[DFT-PBEsol] rock-salt SrO (space group Fm-3m) (remark: without LO-TO splitting): highest zone-center phonon frequency = 206 cm-1; vs observed: highest zone-centre phonon 227 cm⁻¹ (infrared dielectric response)
[DFT-PBEsol] YScInN3 (space group I4mm) (remark: without LO-TO splitting): highest zone-center phonon frequency = 575 cm-1
[DFT (LDA)] InBNP (space group No. 187) (remark: without LO-TO splitting): highest zone-center phonon frequency = 765 cm-1
[DFT (LDA)] Mg₃SeTe₂ (space group No. 44), +2.25% biaxial strain in the (010) plane, other dimensions held (remark: without LO-TO splitting): highest zone-center phonon frequency = 274 cm-1
[MACE-MPA-0 (machine-learned potential)] ordered NiGe₀.₂₅Si₀.₇₅ (space group No. 6) (remark: without LO-TO splitting): highest zone-center phonon frequency = 360 cm-1
[PET-OMAD-S (machine-learned potential)] fluorite-type CoSi2 (space group Fm-3m) (remark: without LO-TO splitting): highest zone-center phonon frequency = 339 cm-1
[CHGNet 0.3.0+D3(BJ) (machine-learned potential)] ordered Cd₀.₅Zn₀.₅Se (space group No. 156) (remark: without LO-TO splitting): highest zone-center phonon frequency = 191 cm-1
[MACE-MPA-0 (machine-learned potential)] GaAlPSb (space group R3m), -1% biaxial strain in the (0001) plane (remark: without LO-TO splitting): highest zone-center phonon frequency = 387 cm-1
[DFT-PBEsol] indium monosulfide (space group No. 140) (remark: without LO-TO splitting): highest zone-center phonon frequency = 331 cm-1; vs observed: InS (Pnnm): highest zone-centre phonon 317.6 cm⁻¹ (single crystal, 300 K, Raman scattering)
[PET-OMAD-S (machine-learned potential)] AlBaGe (space group No. 187), +1.5% biaxial strain in the (0001) plane (remark: without LO-TO splitting): highest zone-center phonon frequency = 314 cm-1
[PET-OMat-S (machine-learned potential)] CoLiOSe (space group No. 160), at 3 GPa (remark: without LO-TO splitting): highest zone-center phonon frequency = 420 cm-1
[DFT-PBEsol] ordered Ge₀.₅Si₀.₅O₂ (space group No. 65) (remark: without LO-TO splitting): highest zone-center phonon frequency = 875 cm-1
[DFT-PBE] GeCSi₁₀ (space group No. 8), +2.25% shear strain between [010] and [001] (remark: without LO-TO splitting): highest zone-center phonon frequency = 664 cm-1
[PET-OMat-S (machine-learned potential)] CdSn₂SeTe₂ (space group No. 156) (remark: without LO-TO splitting): highest zone-center phonon frequency = 144 cm-1
[DFT-PBEsol] Rb4PtPdC4 (space group P-3m1), +1.5% biaxial strain in the (0001) plane (remark: without LO-TO splitting): highest zone-center phonon frequency = 1822 cm-1
[DFT-PBEsol] vanadium nitride (space group No. 187), on the lattice of WN (remark: without LO-TO splitting): highest zone-center phonon frequency = 431 cm-1
[DFT-PBEsol] GaCaLi (space group No. 187), on the lattice of LiCaSn (remark: without LO-TO splitting): highest zone-center phonon frequency = 316 cm-1
[SevenNet-0 (machine-learned potential)] Sn₂InAu₂Pd₃ (space group No. 25) (remark: without LO-TO splitting): highest zone-center phonon frequency = 171 cm-1
[bond-order (force field)] cubic cadmium telluride, -0.5% uniaxial strain along [111] (remark: without LO-TO splitting): highest zone-center phonon frequency = 185 cm-1; vs observed: unstrained CdTe (F-43m): highest zone-centre phonon 141 cm⁻¹ (Raman scattering)
[DFT-PBEsol] In2AlGaSb3As (space group Cm) (remark: without LO-TO splitting): highest zone-center phonon frequency = 322 cm-1
[PET-OMAD-S (machine-learned potential)] Na2PtO2 (space group Immm), -2.4% biaxial strain in the (001) plane (remark: without LO-TO splitting): highest zone-center phonon frequency = 583 cm-1
[PET-OMat-S (machine-learned potential)] thallium bismuth sulfide (space group No. 166), +0.75% biaxial strain in the (0001) plane (remark: without LO-TO splitting): highest zone-center phonon frequency = 233 cm-1
[PET-OMat-S+D3(BJ) (machine-learned potential)] VBiCs₂O₄ (space group No. 5) (remark: without LO-TO splitting): highest zone-center phonon frequency = 585 cm-1
[DFT-r2SCAN] δ-titanium hydride (space group No. 225) (remark: without LO-TO splitting): highest zone-center phonon frequency = 1323 cm-1
[DFT-PBEsol] ZrSiC₂ (space group No. 186) (remark: without LO-TO splitting): highest zone-center phonon frequency = 822 cm-1
[MACE-MPA-0 (machine-learned potential)] HfSi₂C₃ (space group No. 156) (remark: without LO-TO splitting): highest zone-center phonon frequency = 765 cm-1
[DFT (LDA)] dhcp aluminum, +2.25% shear strain between [1-100] and [11-20] (remark: without LO-TO splitting): highest zone-center phonon frequency = 321 cm-1
[MACE-MPA-0 (machine-learned potential)] Ni2GeSi (space group P4/mmm) (remark: without LO-TO splitting): highest zone-center phonon frequency = 319 cm-1
[SevenNet-l3i5 (machine-learned potential)] GaPtLi₂ (space group No. 216) (remark: without LO-TO splitting): highest zone-center phonon frequency = 405 cm-1
[MACE-MPA-0 (machine-learned potential)] ordered ScAl₀.₅Ga₀.₅P₂ (space group No. 156) (remark: without LO-TO splitting): highest zone-center phonon frequency = 389 cm-1
[DFT-PBE] merenskyite (palladium ditelluride) (remark: without LO-TO splitting): highest zone-center phonon frequency = 177 cm-1
[SevenNet-l3i5 (machine-learned potential)] Mo₆TaTi (space group No. 123) (remark: without LO-TO splitting): highest zone-center phonon frequency = 216 cm-1